Computed values

Within HSE, InAlN2(110) in I-42d (film thickness 4.9 Å) is found to have a CBM depth below vacuum of 3.85 eV.
Within LDA, the neutral Zn vacancy (V_{Zn}) in chalcopyrite ZnGeAs2 (pure-element reservoirs, 32-atom supercell) (remark: doubtful: it includes the strain energy of another functional's geometry) is found to have an E_form of 2.07 eV.
A Ge substitutional on Sb (Ge_{Sb}) in Au5Sb in R32 (site fraction 1/4) was studied in SCAN (remark: doubtful), where its DOS within ~0.4 eV of E_F equals 0.286 states/eV per atom.
Within vdW-DF-cx, a 2D form of 1T-SnS2 (5-layer slab) is found to have a CBM depth below vacuum of 5.36 eV. In the lab, SnS2 (P-3m1) shows an electron affinity of 4.16 eV (single crystal, 300 K, slight surface contamination, possible band bending, XPS and IPES).
Ti2Ni2AlSb in R3m was studied in GGA-PBEsol, where its a equals 4.067 angstrom and its cell length c equals 20.05 angstrom.
A (100)-oriented slab of K2Au3 (around 7 Å in thickness) was studied in r²SCAN+D4, where its theoretical electronic band gap equals 0.00 eV.
Within r²SCAN, a 2D form of ScBiSSeTe (remark: doubtful) is found to have a harmonic mean of the directional hole effective masses of 0.324 mₑ.
Within LDA, TiBrCl(100) in P4/nmm (film thickness 6.9 Å) is found to have a surface energy per unit area of 0.41 J/m².
B20 MnGe was studied in rSCAN, where its DOS within ~0.2 eV of E_F equals 0.387 states/eV per atom, its spin polarisation near the Fermi level equals -18.21 % and its maximum spin magnetic moment on a single atom equals 2.429 μ_B. As measured, it has an ordered moment of 1.83 μB (B20 cubic, for Mn, 10 K, neutron powder diffraction).
MgCrO4 in I41/amd was studied in r²SCAN, where its formation energy from the elements equals -2.15 eV per atom. Experimentally, MgCrO4 (phase not stated) has a formation enthalpy of -318.3 kcal/mol.
A Bi substitutional on Ge (Bi_{Ge}) (site 2 of 6) in SiGe in Cm (5.56% Bi-doped) was studied in GGA-PBEsol, where its a equals 9.631 angstrom, its unit-cell edge length b equals 3.951 angstrom, its cell length c equals 15.27 angstrom, its mean dopant–neighbour distance over the 4 closest atoms equals 2.667 angstrom and its per-atom volume change ΔV/V_0 equals 2.056 %.
Within HSE06@PBE, MgHgZnTe3(100) in Imm2 (film thickness 4.5 Å) is found to have a theoretical smallest valence-to-conduction band gap at the same k-point of 2.492 eV.
GaAlN2(11-20) in P3m1 (film thickness 7.9 Å) was studied in HSE06@PBE, where its theoretical smallest valence-to-conduction band gap at the same k-point equals 3.281 eV.
Within GGA-PBEsol, the (100) surface of SnSiO4 in Pmn21 (5.9 Å film) is found to have a ⟨d_NN⟩ of 1.769 angstrom, an extent of the slab's atomic coordinates along the surface normal of 5.985 angstrom and a closest atom–atom distance of 1.639 angstrom.
CuBi2(101) in I4/mcm (film thickness 6.6 Å) was studied in GGA-PBEsol, where its work function φ equals 4.18 eV.
MnPd2Li(110) in Fm-3m (film thickness 6.4 Å) was studied in GGA-PBEsol, where its work function φ equals 4.32 eV.